First-principles data

Calculations on HgGa4P4S (space group R3m, No. 160) with DD-PBE0 yield a computed smallest direct gap of 1.851 eV.

Calculations on LiTaO2 (space group P63/mmc) with PBEsol yield an electron effective mass of 1.41 electron masses.

With HSEsol, we obtain for TiMnRhSn (space group F-43m, No. 216) a volume of 14.2 Å³ per atom.

Calculations on Zr3Cu2AuGa3Sn3 (space group P-1, No. 2) with r2SCAN yield a bulk modulus of 112 GPa.

Calculations on Ag2GeTeO6 (space group R3, No. 146) with MACE-MPA-0 (machine-learned potential) yield a lowest optical phonon at the zone centre (negative if imaginary) of 71.99 cm⁻¹.

With PET-OMat-S+D3(BJ) (machine-learned potential), we obtain for ordered Ga0.75Al0.25P0.25As0.75 (space group P3m1, No. 156) ((0001) biaxial strain, ε = -1%) a volume of 21.8 Å³ per atom.

Calculations on Rb2HgSe (space group Fm-3m, No. 225) with WC yield a volume of 33.8 Å³ per atom.

With PBEsol, we obtain for TiSi2C3 (space group P3m1, No. 156) an elastic Debye temperature of 720.1 K.

Calculations on HfZr2WN4 (space group P2/m, No. 10) with rMS-RPBEl yield a computed band gap of 0.00 eV.

Calculations on BaRaCaWO6 (space group F-43m, No. 216) with PET-MAD-S 1.6 (machine-learned potential) yield a lowest optical phonon at the zone centre (negative if imaginary) of 31.44 cm⁻¹.

Calculations on NaHgInBr6 (space group P312) with PBEsol+D3(BJ) yield an electron effective mass of 0.30 electron masses.

With r2SCAN, we obtain for MgCu4Sn (space group F-43m) (+1% biaxial strain in the (001) plane) (remark: without LO-TO splitting) a highest zone-center phonon of 303 cm⁻¹.

Calculations on SnHf4O9 (space group C2, No. 5) with optB86b-vdW yield a hole mass (harmonic mean over directions) of 2.178 m_e.

With PBEsol, we obtain for ordered GaP0.25As0.25Sb0.5 (space group P3m1, No. 156) a lowest optical phonon at the zone centre (negative if imaginary) of 36.19 cm⁻¹, a mean lattice thermal conductivity at 300 K of 14.52 W/(m K), a lattice thermal conductivity across the c axis at 300 K of 16.47 W/(m K), a lattice thermal conductivity along the c axis at 300 K of 10.60 W/(m K) and a mean lattice thermal conductivity at 300 K with a single isotope of each element of 14.76 W/(m K).

Calculations on CrMo2Pd6Zn3 (space group Cmmm, No. 65) with HSE06 (remark: not the ground state) yield a volume of 14.6 Å³ per atom.

Calculations on ordered K0.5Na0.5InI0.5Br1.5 (space group Pm, No. 6) with r2SCAN yield a volume of 35.7 Å³ per atom.

With PBEsol+SOC, we obtain for Si3Ge2Sn (space group P3m1, No. 156) (uniaxially strained by -2.4% along [0001]) a computed band gap of 0.00 eV.

With PBEsol, we obtain for Al6P2AsSb3 (space group P3m1, No. 156) ((11-20) biaxial strain, ε = +1.5%) an energy relative to the unstrained cell of 4.574 meV/atom and a mean in-plane stress, positive in tension of 1.938 GPa.

With SOGGA, we obtain for LaScNi2Sn2 (space group P-3m1, No. 164) a computed band gap of 0.00 eV.

Calculations on RuPdGaAl (space group F-43m, No. 216) with OFR2 yield a computed band gap of 0.00 eV.

With r2SCAN, we obtain for ordered Ba0.75Ca0.25 (space group P4/mmm, No. 123) a volume of 59.6 Å³ per atom.

Calculations on NaGeAs (space group R3m) with PET-OMat-S (machine-learned potential) yield a bulk modulus of 33 GPa.

With PBEsol, we obtain for Na2ThSb2 (space group P-3m1, No. 164) a shear modulus (Hill average) of 20.15 GPa, a Young's modulus (Hill average) of 51.19 GPa, an elastic constant C11 of 70.28 GPa, an elastic constant C12 of 24.52 GPa and an elastic constant C13 of 25.06 GPa.

With PET-OMat-S (machine-learned potential), we obtain for ordered AlSb0.5As0.5 (space group P-4m2, No. 115) (m/n superlattice, m = 3, n = 3) a formation energy of -0.29 eV per atom.

With r2SCAN, we obtain for AlB2-type TaB2 (space group P6/mmm) (+1.2% biaxial strain in the (10-10) plane) a lattice constant c of 3.351 Å, a density of 12.09 g/cm³, a mean distance to the nearest neighbour of 1.993 Å, a shortest distance from Ta to its first shell of neighbours of 2.439 Å, a longest distance from Ta to its first shell of neighbours of 2.456 Å and a strain normal to the (10-10) plane of -0.616 %. Experimentally, unstrained TaB2 (AlB2 type, P6/mmm) has a = 3.078, c = 3.265 Å. Experimentally, unstrained TaB2 (P6/mmm) has a density of 12.6 g/cm³ (298 K).

Calculations on Al5PBi2Sb2 (space group R3m, No. 160) ((0001)-plane biaxial strain: +1.6%, cell clamped out of plane) with HISS yield a computed smallest direct gap of 0.700 eV, an energy relative to the unstrained cell of 6.374 meV/atom and a mean in-plane stress, positive in tension of 2.194 GPa.

With PBEsol+SOC, we obtain for Rh2CuGa (space group Fm-3m, No. 225) a density of states within about 0.2 eV of the Fermi level of 1.044 states/eV per atom and a mean Fermi velocity of 3.257 10⁵ m/s.

Calculations on RhCu2Al3 (space group Cmmm) with SCAN (remark: doubtful: it includes the strain energy of another functional's geometry) yield a formation energy of -0.68 eV per atom.

Calculations on orthorhombic diantimony triselenide (space group Pnma, No. 62) (uniaxially strained by -1% along [001]) with HSE06+D3 yield a volume of 27.5 Å³ per atom. In experiments on unstrained Sb2Se3 (Pnma), the volume is 26.92 Å³/atom (diffraction).

With HSE06+D3, we obtain for AgAsCO (space group P2_1/m, No. 11) a lowest optical phonon at the zone centre (negative if imaginary) of 32.47 cm⁻¹.

Calculations on PdRuF6 (space group R-3, No. 148) with HSE06 yield a magnetic moment of 0.50 μB per atom.

With PET-OMAD-S (machine-learned potential), we obtain for Ag3AsSe4 (space group P-43m, No. 215) a formation energy of 0.01 eV per atom.